According to r²SCAN, Sr2NiMnO6 [Fm-3m] has an average volume per atom of 11.0 Å³ per atom. At the r²SCAN level, RbSbF6 [P42/mcm] shows an average volume per atom of 18.3 Å³ per atom. According to r²SCAN, LiTcNF5 [P-1] has an average volume per atom of 14.0 Å³ per atom. According to r²SCAN, In2PS [Amm2] has an average volume per atom of 27.8 Å³ per atom. At the r²SCAN level, Ca2Mn3Fe [C2] shows an average volume per atom of 20.9 Å³ per atom. At the r2SCAN+rVV10 level, AgErSe2 [R-3m] shows an average volume per atom of 23.3 Å³ per atom. Experiment gives AgErSe2 (P212121) a volume of 24.69 Å³/atom (diffraction). According to r²SCAN, kesterite-type CZTSe has an average volume per atom of 23.1 Å³ per atom. As measured, Cu2ZnSnSe4 (I-42m) has a volume of 22.93 Å³/atom (diffraction). According to r2SCAN+U, Ba3MnO4 [P-1] has an average volume per atom of 18.9 Å³ per atom.